Simulation summary

Within PBEsol, MnCo3 [P4/mmm] is found to have a net magnetic moment of 2.03 μB per atom. When Co0.75Mn0.25 (alloy, Fm-3m) is measured, the saturation moment per atom is 0.5 μB (magnetisation).

Within r²SCAN, MnNiN [P2/m] (1 + 1 superlattice) is found to have a net magnetic moment of 0.69 μB per atom.

Within PBEsol+SOC, SmInTeSe [R3m] (1 + 1 superlattice) is found to have a net magnetic moment of 1.35 μB per atom.

Cs2MoI6 [P-3m1] was studied in HSE06, where its net magnetic moment equals 0.22 μB per atom.

Within LDA, Co2PtNi3 [P3m1] is found to have a net magnetic moment of 0.92 μB per atom.

Within GAM, Ti3Mn3O [P31m] (1 + 1 superlattice) is found to have a net magnetic moment of 1.21 μB per atom.

FeCo2Pt2Pd3 [I4mm] (1 + 1 superlattice) was studied in r²SCAN, where its net magnetic moment equals 1.06 μB per atom.

Within vdW-DF-C09, TaTiCo6 [I4mm] (1 + 1 superlattice) is found to have a net magnetic moment of 0.17 μB per atom.

Fe3CuSb4Te4 [Pm] was studied in HISS (remark: not the ground state), where its net magnetic moment equals 0.75 μB per atom.

Within AM05, TiAg [Pmma] (remark: doubtful: the result may owe much to the strain of another method's geometry) is found to have a net magnetic moment of 0.42 μB per atom.

PtPdNiAl [Pmmm] was studied in r²SCAN, where its net magnetic moment equals 0.20 μB per atom.

Within PBEsol, CrHfCN [I-4m2] (1 + 1 superlattice) is found to have a net magnetic moment of 0.54 μB per atom.

VWO4 [Pmn21] (2 + 2 superlattice) was studied in vdW-DF-C09, where its net magnetic moment equals 0.30 μB per atom.

LaSmMn2Ga2 [P4mm] (1 + 1 superlattice) was studied in PBEsol, where its net magnetic moment equals 1.84 μB per atom.

Within LDA, Hf4MnFeIr2 [P4/mmm] (1 + 1 superlattice) is found to have a net magnetic moment of 0.09 μB per atom.

CeSeBr [P4/nmm] was studied in PBEsol+U, where its net magnetic moment equals 0.33 μB per atom.